crystal  symmetry  system  functional  remark  result  experimental value
InBPAs  P3m1  -  PET-MAD-S 1.6 (machine-learned potential)  -  atomic volume 19.3 Å^3/atom  -
Cu2GeSe3  Cc  -  SevenNet-l3i5 (machine-learned potential)  -  total-energy difference E − E(ordered Imm2) 0.531 meV/atom  -
CdCaGeP2  P63mc  -2% uniaxial strain along [11-20]  SevenNet-l3i5 (machine-learned potential)  -  atomic volume 23.7 Å^3/atom  -
Zn2Gd2Er4Si7  C2/m  -  PBE+U  -  atomic volume 20.1 Å^3/atom  -
cubic diamond (C)  -  -0.75% biaxial strain in the (111) plane  PBE+D4  -  atomic volume 5.6 Å^3/atom  unstrained C (Fd-3m): volume = 5.67 Å³/atom (323 K, diffraction)
Ga6Al2NP7  Pm  +1.6% biaxial strain in the (100) plane  DFT (PBE)  -  electron effective mass m* 0.13 m_0  -
PbRbI2Br  Pmmm  started as P21/m  DFT-LDA  doubtful: it includes the strain energy of another functional's geometry  relative energy vs. the Pmmm polymorph -0.07 meV/atom  -
vacancy-ordered double perovskite SnCs2I6  -  +2% uniaxial strain along [001]  DFT (PBEsol)  -  mass per unit volume 4.913 g/cm3; average distance from each atom to its closest neighbor 3.135 Å; shortest Sn–neighbor distance in the first coordination shell 2.869 Å; largest Sn–ligand distance in the first coordination shell 2.879 Å; average strain perpendicular to the loading direction -0.699 %  -
SnFeCu2S4  I-42m  +4.5% uniaxial strain along [110]  DFT (PBE)  -  total magnetic moment per atom 0.49 μ_B/atom  -
BiScLi2S4  C2/m  -  MS2  -  atomic volume 19.6 Å^3/atom  -
TaNbSe5  Imma  -  DFT (r2SCAN)  -  electronic density of states near the Fermi level (within about 0.4 eV) 0.442 states/eV per atom  -
CuCoNb  Imma  +1.6% biaxial strain in the (001) plane, other dimensions held  DFT (r2SCAN)  -  computed Eg 0.00 eV  -
Fe3Hf  R-3m  -  r²SCAN+rVV10  -  total magnetic moment per atom 1.58 μ_B/atom  -
AlSc3O6  R3  on the lattice of In3AlO6  hybrid DFT (HSE06)  -  computed Eg 5.86 eV  -
Li2BiNbO6  R-3  -  DFT (PBE)  -  computed Eg 1.27 eV  -
LaRbAsCl  R3m  +1% biaxial strain in the (0001) plane  PBE+D3(BJ)  -  E(ε) − E(0) 1.238 meV/atom; average in-plane stress (tensile positive) 0.587 GPa  -
Sn3HfSe8  Pmmm  -  SevenNet-l3i5 (machine-learned potential)  doubtful: it relaxed to a cell whose proportions differ from the given one's by over 8%  ΔHf -0.39 eV/atom  -
NbTa2CN2  Pm  +2.25% uniaxial strain along [010]  DFT (r2SCAN)  -  lattice constant a 5.187 Å; lattice parameter b 2.993 Å; c-axis lattice parameter 5.267 Å; mass per unit volume 11.54 g/cm3; average distance from each atom to its closest neighbor 2.093 Å; shortest N–neighbor distance in the first coordination shell 2.028 Å  -
ZnGePAs  I212121  -1% uniaxial strain along [010]  SevenNet-l3i5 (machine-learned potential)  -  atomic volume 21.9 Å^3/atom  -
Mg2GeZnS4  P4mm  +3% shear strain between [100] and [001]  DFT (r2SCAN)  -  largest Ge–ligand distance in the first coordination shell 2.785 Å  -
BaSrHf2O6  P4/mmm  +2.25% shear strain between [001] and [110]  DFT (PBE)  -  E(ε) − E(0) 1.950 meV/atom; shear stress 1.916 GPa  -
VTiSr2Te6  P-3m1  -  RPBE  -  total magnetic moment per atom 0.11 μ_B/atom  -
Al3PAs2  P3m1  -  DFT (PBE)  -  ΔHf -0.53 eV/atom  -
In5PAs4  I-4  -  PBE+D3(BJ)  -  lowest zone-center optical phonon frequency (negative if imaginary) 57.11 cm-1  -